First-principles data

We ran DFT (r2SCAN) on α-GeTe (R3m) (at 4.5 GPa) and found that its unit-cell edge length a is 4.104 angstrom, its unit-cell edge length c is 10.35 angstrom, its D_calc is 6.607 g/cm^3, its average nearest-neighbor distance is 2.787 angstrom, its shortest center-to-vertex distance in the Ge coordination polyhedron is 2.787 angstrom and its longest Ge–X distance (X = first-shell neighbor) is 3.089 angstrom. In experiments on GeTe (R3m) at ambient pressure, a = 4.16, c = 10.677 Å (powder XRD) and the density is 6.2 g/cm³.
We ran DFT-PBEsol on tetragonal CoAgAl2 (P4/mmm) and found that its bulk modulus K is 138 GPa.
When C15 ZrFe2 (-2.25% uniaxial strain along [110]) is calculated with MACE-MPA-0 (machine-learned potential), the V/N is 15 A^3/atom. In the lab, unstrained ZrFe2 (Fd-3m) shows a volume of 14.83 Å³/atom (diffraction).
We ran SevenNet-0 (machine-learned potential) on orthorhombic MgHfO3 (Cmce) and found that its G_H is 64.15 GPa, its Hill Young's modulus E_H is 163.0 GPa, its Voigt-Reuss-Hill Poisson ratio ν_VRH is 0.270, its polycrystalline longitudinal sound velocity is 5.497 km s⁻¹, its polycrystalline shear wave velocity is 3.084 km s⁻¹ and its Debye temperature from elastic constants is 442.1 K.
We ran DFT (LDA) on tetragonal MgGeSi2N4 (I-4) and found that its D_calc is 3.888 g/cm^3, its average nearest-neighbor distance is 1.858 angstrom, its unit-cell edge length a is 4.789 angstrom, its unit-cell edge length c is 7.789 angstrom and its average of the 4 shortest interatomic distances from the Si site is 1.742 angstrom.
When chalcopyrite LiInTe2 (I-42d) is calculated with PET-OMat-S (machine-learned potential), the formation enthalpy is -0.6 eV atom⁻¹.
When TbCoGa5 (P4/mmm) is calculated with DFT-PBE, the N(E) within ~0.2 eV of E_F is 0.913 states/eV per atom, the degree of spin polarisation around E_F is -68.80 % and the largest on-site spin moment is 5.742 μB.
When triclinic ordered Ta0.5Nb0.5P (P1) is calculated with WC (remark: doubtful: it includes the strain energy of another functional's geometry), the energy relative to the C2 ordering is -0.248 meV per atom.
We ran PET-MAD-S 1.6 (machine-learned potential) on orthorhombic NbWCAs (Pmma) (remark: without LO-TO splitting) and found that its highest Γ-point phonon frequency is 794 1/cm.
When hexagonal YFe6GaGe5 (P6mm) is calculated with DFT-PBE, the formation enthalpy is -0.3 eV atom⁻¹.
We ran GLLB-SC on tetragonal PbTiO3 (+3% uniaxial strain along [110], other dimensions held) and found that its calculated bandgap energy is 3.5 eV.
When a 2D sheet of TiSeTe is calculated with DFT-PBEsol (remark: doubtful), the work function Φ is 5.0 eV.
We ran PBE+D3(BJ) on BiSb3Te6 (R3m) (+2.4% uniaxial strain along [1-100], other dimensions held) and found that its average nearest-neighbor distance is 3.058 angstrom, its shortest center-to-vertex distance in the Bi coordination polyhedron is 3.068 angstrom and its longest Bi–X distance (X = first-shell neighbor) is 3.263 angstrom.
When cubic ordered Cd0.75Zn0.25S (P-43m) (at 1.5 GPa) is calculated with DFT-PBE, the calculated bandgap energy is 1.5 eV.
We ran r2SCAN+D3(BJ) on NaCuO (P4/mmm) and found that its calculated lowest direct band-gap energy E_dir is 1.685 eV.
When tetragonal Al2Sn (I4/mmm) is calculated with rev-vdW-DF2 (remark: doubtful: it relaxed to a cell whose proportions differ from the given one's by over 8%), the Debye temperature from elastic constants is 148.5 K.
When wolframite-type ScTaO4 (P2/c) (-0.8% biaxial strain in the (100) plane) is calculated with vdW-DF-C09, the calculated bandgap energy is 4.1 eV.
We ran r2SCAN+D3(BJ) on orthorhombic CuSe (Cmcm) and found that its D_calc is 6.152 g/cm^3, its average nearest-neighbor distance is 2.343 angstrom, its unit-cell edge length a is 3.889 angstrom, its cell parameter along the b axis is 6.993 angstrom, its unit-cell edge length c is 16.98 angstrom and its minimum distance from Cu to any other atom is 2.272 angstrom. Experimentally, CuSe (klockmannite, P63/mmc) has a density of 6.122 g/cm³ (298 K, X-ray density).
When In5PAs2Sb2 (R3m) is calculated with PBE+D3(BJ), the V/N is 31 A^3/atom.
We ran DFT (r2SCAN) on delafossite LaCuO2 (R-3m) (-1.5% biaxial strain in the (0001) plane) and found that its V/N is 18 A^3/atom. Experimentally, unstrained LaCuO2 (R-3m) has a volume of 18.10 Å³/atom (diffraction).
We ran MACE-MPA-0 (machine-learned potential) on tetragonal LuTaO4 (I-4m2) and found that its formation enthalpy is -3.4 eV atom⁻¹.
When Ni is calculated with RPBE, the total magnetic moment per atom is 0.6 μB/atom. In the lab, it shows a saturation moment per atom of 0.6 μB (bulk).
We ran DFT (LDA) on PbC (P63/mmc) and found that its calculated bandgap energy is 0.0 eV.
We ran DFT-PBEsol on NaPb3 (Pm-3m) (remark: doubtful) and found that its Fermi-surface average of v_F is 5.996 10⁵ m/s.